With HISS, we obtain for V4Ir6AlIn (I4/mmm) a V/N of 14 A^3/atom.
With OFR2, we obtain for ordered W0.5Mo0.5SiC2 (P3m1, trigonal) a V/N of 12 A^3/atom.
In the lab, LaRhIn2 (Cmcm) shows a volume of 22.85 Å³/atom (diffraction). Calculations on LaRhIn2 (Cmcm) with rev-vdW-DF2 yield a V/N of 23 A^3/atom.
Calculations on HfTiWSi6 (P2, monoclinic) with PET-OMAD-S (machine-learned potential) yield a V/N of 14 A^3/atom.